HSE06 predicts that Sc2O2S [P63/mmc] has a computed largest gap near E_F of 3.259 eV and a computed energy gap between occupied and unoccupied states of 3.259 eV. PBEsol predicts that the (10-10) facet of PdNiSi [P-62m] (t_film = 21.3 Å) (remark: doubtful: it includes the strain energy of another functional's geometry) has an E_surf of 2.17 J m⁻². PET-OMat-S (machine-learned potential) predicts that Co4CuAg3 [P-6m2] has an average volume per atom of 13.8 Å³ per atom. PET-OMAD-S (machine-learned potential) gives Ti4Si3Ge [Cmmm] a formation energy per atom of -0.60 eV/atom. LDA gives FeNbTe3 [P21/m] a magnetization M of 0.34 μB per atom. MACE-MPA-0 (machine-learned potential) predicts that CoAg [P-6m2] has a G_Hill of 47.20 GPa, a Hill-averaged Young's modulus of 126.8 GPa, a second-order elastic constant C11 of 240.3 GPa, a second-order elastic constant C12 of 145.4 GPa, a second-order elastic constant C13 of 67.62 GPa and a second-order elastic constant C33 of 197.4 GPa. PBEsol+D3(BJ) gives CsRbTl2BrCl5 [Imm2] (remark: doubtful) a harmonic mean of the directional hole effective masses of 0.518 m_0. rigid-ion Morse (force field) gives Ba2SrCaTi4O12 [I4/mmm] a K_0 of 167 GPa. PBE gives the (001) surface of AlN [Fm-3m] (4.0 Å film) an electron affinity of 2.06 eV. As measured, AlN (wurtzite, P63mc) has an electron affinity of 1.9 eV (298 K). HSE06@PBE gives a two-dimensional structure of rhombohedral GeSe [R3m] (2 layers thick) (remark: doubtful) an electron affinity of 3.25 eV. In the lab, GeSe (Pnma) shows an electron affinity of 4.27 eV (ionisation energy less the band gap). r²SCAN gives ZnCdO2 [P4/mmm] a D(E) averaged from about 0.4 eV below to about 0.4 eV above E_F of 0.020 states/eV per atom. PBEsol predicts that the (001) facet of B20-type MnGe (t_film = 9.4 Å) has a vacuum work function of 4.42 eV. PBE predicts that the (010) surface of PdNiGeSi [P21/m] (5.2 Å film) has a mean nearest-neighbour distance of 2.312 Å, a film thickness t from the outermost nuclear positions of 3.405 Å and a shortest interatomic distance of 2.231 Å. optB88-vdW gives P substituting for Te in TeSe5 [C2] (under +1.5% of biaxial strain in the (010) plane (on the ordered crystal's own axes), 1 in 6) (remark: doubtful: it includes the strain energy of another functional's geometry) a substitution energy E_sub of 0.56 eV. MACE-MPA-0 (machine-learned potential) gives AgCu2Sn [P21/m] (remark: without LO-TO splitting) a highest-frequency Γ mode without LO–TO splitting of 167 cm^-1. PBE gives Sn_Ga in Ti2Ga [P6_3/mmc] (1-in-12 replacement) a D(E) averaged from about 0.4 eV below to about 0.4 eV above E_F of 1.076 states/eV per atom. PBE predicts that the (001) facet of orthorhombic PtGe (t_film = 9.2 Å) (remark: doubtful) has a D(E) averaged from about 0.2 eV below to about 0.2 eV above E_F of 0.462 states/eV per atom. revPBE predicts that a (111) surface slab of Co (thickness ≈ 8 Å, Ag substituted for the outermost Co) has a magnetization M of 0.81 μB per atom. PBE+D3(BJ) gives a two-dimensional structure of NbWSe4 [Pmn2_1] (1-layer slab) a cleavage energy E_cl of 0.67 J m⁻². PBE predicts that the (11-20) facet of Cd2SSe [R-3m] (t_film = 6.0 Å) has a mean nearest-neighbour distance of 2.727 Å, a film thickness t from the outermost nuclear positions of 4.028 Å and a shortest interatomic distance of 2.681 Å. MS2 predicts that a neutral H interstitial in MgCdZnO3 [Cm] (under +1% of biaxial strain in the (11-20) plane, 24-atom cell, from the pure elements) (remark: doubtful: it includes the strain energy of another functional's geometry) has a defect formation energy of 1.38 eV. LDA predicts that TiGeSi [Fdd2] has a D(E) averaged from about 0.4 eV below to about 0.4 eV above E_F of 0.360 states/eV per atom. LDA predicts that Cu_i× in Ge2PbC3 [P3m1] (24-atom supercell, referenced to the pure elements) (remark: doubtful: it includes the strain energy of another functional's geometry) has a defect formation energy of 3.11 eV. PBE predicts that Zn_Al in GaAlN2 [Pmc2_1] (1-in-8 replacement) has a substitution energy E_sub of 4.42 eV.